Co2C (Pnnm), -1.5% biaxial strain in the (001) plane / LDA / near-Fermi-level density of states (DOS, window half-width ≈ 0.2 eV): 0.899 states/eV per atom
Zr2Ni4ZnAl (P-3m1) / PET-OMat-S (machine-learned potential) / VRH shear modulus G: 54.39 GPa / VRH Young's modulus: 145.0 GPa / C11: 222.8 GPa / C12: 112.0 GPa / C13: 102.0 GPa / C33: 227.8 GPa
Sr3AsBr3 (Pm-3m, cubic) / r²SCAN / E_form: -2.19 eV/atom
Mg2Rh3In (Cmmm) / MS0 / cell volume per atom: 15.2 A^3/atom
Zr2CoNi (P21/m, monoclinic) / EAM (force field) (remark: doubtful: it relaxed to a cell whose proportions differ from the given one's by over 8%; without LO-TO splitting) / highest phonon wavenumber at q = 0 (without LO–TO splitting): 277 cm^-1
Mg2Cd4Se5Te (P3m1) / GW (G0W0 from HSE06) / calculated lowest direct bandgap: 1.614 eV
Pt2Ge2TeS (P21, monoclinic) / PET-OMAD-S (machine-learned potential) (remark: without LO-TO splitting) / highest phonon wavenumber at q = 0 (without LO–TO splitting): 294 cm^-1
Al2GaB2P5 (Cm) / HISS / electron effective mass m*: 0.32 m₀
Ca2ZnC3N6 (C2/m, monoclinic), at a pressure of 16 GPa / PET-MAD-S 1.6 (machine-learned potential) (remark: without LO-TO splitting) / highest phonon wavenumber at q = 0 (without LO–TO splitting): 2159 cm^-1
Cu2GeSe3 (Cc, monoclinic) / MS2 (remark: doubtful: it includes the strain energy of another functional's geometry) / E_form: -0.18 eV/atom; vs lab value: formation enthalpy = -170 kJ/mol, or -0.3 eV per atom (at 298 K, by electromotive force measurements)
Li2SiF6 (P-31m, trigonal) / HSE / calculated lowest direct bandgap: 11.27 eV
Ti2CuAl3 (R-3m), +1.5% biaxial strain in the (11-20) plane / MACE-MPA-0 (machine-learned potential) / cell volume per atom: 15.6 A^3/atom